First-principles data

Crystal	Symmetry	Case	Functional	ΔHf [eV/atom]	expt.
Pb2ZrTiO6	P4mm, tetragonal	-	PBE	-2.37	-
Ba3MnFe2O9	P-3m1	-	r²SCAN	-2.37	-
KBePO4	Pna21	-	r²SCAN	-2.70	-
rhombohedral perovskite LaCoO3	-	-	r2SCANh	-2.60	formation enthalpy -1232 kJ/mol (powder, 298.15 K, acid solution calorimetry)
Na2Cu5S5	P63/mmc	-	r²SCAN	-0.56	-
In2Ti3TeO12	P2, monoclinic	-	r²SCAN	-2.42	-
YbLu2ScO6	R3, rhombohedral	-	r²SCAN	-3.71	-
TlReF6	R-3m	-	r²SCAN	-2.33	-
ScBeSiP	P4/nmm, tetragonal	-	r²SCAN	-0.68	-
AgInGeS4	I-4, tetragonal	-	r2SCAN+rVV10	-0.49	-
RhAs2	P21/c	-	r²SCAN	-0.57	-
Ba2TmRuO6	Fm-3m, cubic	-	r²SCAN	-2.80	-
Ba4PbBi2O10	I4/mmm	-	r²SCAN	-2.07	-
Ta3C2	P63/mmc	-	r²SCAN	-0.68	-
Co2CrBr6	Pnn2, orthorhombic	-	r2SCAN+U+rVV10	-0.72	-
CsNiO2	Cmcm, orthorhombic	-	r²SCAN	-1.30	-
LuMgBC2	R3m	-	r²SCAN	-0.20	-
Tl5Tm2Bi3Te10	C2/m	-	r2SCAN+rVV10	-0.69	-
BS2ClF6	P1, triclinic	-	rev-vdW-DF2	-1.79	-
BaPbCu2O4	I4mm, tetragonal	-	HSE06	-1.20	-
Ba2MnFeO6	Cc, monoclinic	-	r2SCAN+U	-2.34	-
W8AlGe	P4mm, tetragonal	-	PBE	-0.01	-
Cu2CoI4	P-42m, tetragonal	-	r2SCAN+U+rVV10	-0.22	-
Ta4Ni3Zn	Fm-3m, cubic	-	r²SCAN	0.52	-
HfZrO4	Pc, monoclinic	-	r²SCAN	-3.75	-
B3N3Cl6	R3, rhombohedral	-	r2SCAN+D4	-0.70	-
Sr2AsCl	Pnma, orthorhombic	-	r²SCAN	-1.98	-
RhZn2	Cmcm, orthorhombic	-	PBE	-0.38	-
TiO(SO4)	Pnma, orthorhombic	-	HSE06	-2.15	TiO(SO4) (phase not stated): formation enthalpy -1637 kJ/mol, or -2.4238 eV/atom (298 K)
PbYCuS3	Cmcm, orthorhombic	-	HSE06	-1.26	-
W4CrGaB2	I4/mcm, tetragonal	no spin	r²SCAN	-0.18	-
NaAlCrF6	C2/c, monoclinic	-	r2SCAN+U	-3.28	-